DFT results

1. CaAl2O4 [Cmcm, no. 63]: r2SCAN meta-GGA G 122 GPa, Young's modulus 304 GPa
2. LiBePO4 [Pna21, no. 33]: r2SCAN meta-GGA V/N 9.9 Å3/atom
3. Sc2NiGe [Amm2]: GGA-PBE E_f -0.69 eV per atom
4. LaY2Ge6 [Immm, no. 71]: r2SCAN meta-GGA signed distance to the hull of all other phases (positive above) 45 meV atom⁻¹
5. MgCu2Al [Fm-3m, no. 225]: GGA-PBE E_f -0.18 eV per atom
6. Cl4O7 [P1, no. 1]: r2SCAN+D4 E_f 0.14 eV per atom
7. Sm(OH)F2·H2O [Cm, no. 8]: vdW-DF-cx (remark: 4f moments left out) magnetic moment per atom 0.00 Bohr magnetons per atom
8. Li2EuN2 [P-3m1]: r2SCAN meta-GGA V/N 11.8 Å3/atom
9. BaZn2Si2 [I4/mmm]: r2SCAN meta-GGA E_f -0.35 eV per atom
10. FeSi-type RhSn: r2SCAN meta-GGA V/N 17.1 Å3/atom; vs observed: volume = 16.90 Å³/atom (diffraction)
11. MgAl3SiAs5 [C2221]: r2SCAN meta-GGA V/N 23.1 Å3/atom
12. IrPS [Pmn21, no. 31]: GGA-PBE magnetic moment per atom 0.00 Bohr magnetons per atom
13. BaSi [Cmcm, no. 63]: GGA-PBE E_f -0.45 eV per atom; vs observed: formation enthalpy = -100.2 kJ/mol (powder, Knudsen effusion vapour pressures)
14. Cs2CaCl4 [I4/mmm, no. 139]: G₀W₀@r2SCAN, before the exciton calculated G0W0 band gap without excitonic effects 8.30 eV
15. Li2Ni3CuB3 [C222, no. 21]: r2SCAN meta-GGA density 5.44 g/cc, signed distance to the hull of all other phases (positive above) 27 meV atom⁻¹, atomization energy per atom 4.68 eV per atom, D(EF) 0.19 per eV per atom
16. RbTlTe [P21/m]: r2SCAN+rVV10 bulk modulus 18 GPa